First-principles data

crystal & space group & case & method & remark & result & experimental value \\
\hline
MnAu2 & I4/mmm & on the lattice of BeAu2 & DFT-LDA & - & density of states within about 0.2 eV of the Fermi level 0.606 states/eV per atom; mean Fermi velocity 5.212 10⁵ m/s; spin polarisation near the Fermi level -46.21 %; largest spin moment on one atom 3.215 μB & unstrained MnAu2 (tetragonal, I4/mmm): ordered moment = 3.04 μB (for Mn, 290 K) \\
nickel zinc gallium antimonide Ni$_3$Zn$_3$GaSb & Amm2, No. 38 & - & WC & - & density of states within about 0.2 eV of the Fermi level 0.417 states/eV per atom & - \\
Pt$_5$InAl intermetallic & P4/mmm, No. 123 & - & r²SCAN & - & density of states within about 0.2 eV of the Fermi level 0.577 states/eV per atom & - \\
zeta′-SnAu$_5$ & - & -1.5% biaxial strain parallel to (0001) & LAK & - & density of states within about 0.2 eV of the Fermi level 0.244 states/eV per atom & - \\
Cu & Fm-3m, No. 225 & - & RPBE & - & density of states within about 0.2 eV of the Fermi level 0.312 states/eV per atom; mean Fermi velocity 10.79 10⁵ m/s; shear modulus (Hill average) 45.25 GPa; Young's modulus (Hill average) 120.8 GPa; elastic constant C11 152.7 GPa; elastic constant C12 105.8 GPa & shear modulus = 46.4 GPa (annealed), Young's modulus = 130 GPa (fcc), C11 = 169 GPa (cubic, 298 K), C12 = 122 GPa \\
γ-TiH & P4$_2$/mmc, No. 131 & external pressure of 10 GPa & MS2 & - & density of states within about 0.2 eV of the Fermi level 0.471 states/eV per atom; mean Fermi velocity 2.935 10⁵ m/s & - \\
Ge3S2Se4 & P-3m1 & - & rev-vdW-DF2 & - & density of states within about 0.2 eV of the Fermi level 0.243 states/eV per atom & - \\
platinum palladium silicide PtPdSi & I-4m2, No. 119 & - & DFT-LDA & - & density of states within about 0.2 eV of the Fermi level 0.424 states/eV per atom; mean Fermi velocity 6.980 10⁵ m/s & - \\
copper oxide CuO & P6$_3$mc, No. 186 & - & r²SCAN & - & density of states within about 0.2 eV of the Fermi level 1.104 states/eV per atom; mean Fermi velocity 2.338 10⁵ m/s & - \\
Th$_2$AsN$_2$ & I4/mmm, No. 139 & external pressure of 2 GPa & r²SCAN & - & density of states within about 0.2 eV of the Fermi level 0.588 states/eV per atom & - \\
AlInAsN & Pmm2, No. 25 & +1.5% biaxial strain parallel to (001), zero out-of-plane strain & GGA-PBE & doubtful: the k-mesh, or the interpolation on it, may be too coarse & density of states within about 0.2 eV of the Fermi level 0.279 states/eV per atom & - \\
Nb$_4$CN$_3$ & Cmmm, No. 65 & shear strain of +4.5% between the [001] and [100] directions & vdW-DF & - & density of states within about 0.2 eV of the Fermi level 0.437 states/eV per atom; energy relative to the unstrained cell 13.82 meV/atom; shear stress 8.619 GPa & - \\
LaCuAl3 & I4mm & - & r²SCAN & - & density of states within about 0.2 eV of the Fermi level 0.268 states/eV per atom & - \\
platinum palladium silicide PtPdSi$_2$ & Pmc2$_1$, No. 26 & uniaxially strained by -2% along [001] & r²SCAN & - & density of states within about 0.2 eV of the Fermi level 0.234 states/eV per atom; energy relative to the unstrained cell 4.186 meV/atom; uniaxial stress, positive in tension -4.496 GPa & - \\
Co$_2$Pd intermetallic & I4/mmm, No. 139 & - & GGA-PBE & - & density of states within about 0.2 eV of the Fermi level 0.925 states/eV per atom; mean Fermi velocity 3.532 10⁵ m/s; spin polarisation near the Fermi level -63.82 %; largest spin moment on one atom 1.760 μB; Drude plasma energy (mean over directions) 6.188 eV; Drude plasma energy (in the basal plane) 6.582 eV & - \\
TiNb intermetallic & R-3m, No. 166 & - & rev-vdW-DF2 & - & density of states within about 0.2 eV of the Fermi level 1.595 states/eV per atom; mean Fermi velocity 4.113 10⁵ m/s & - \\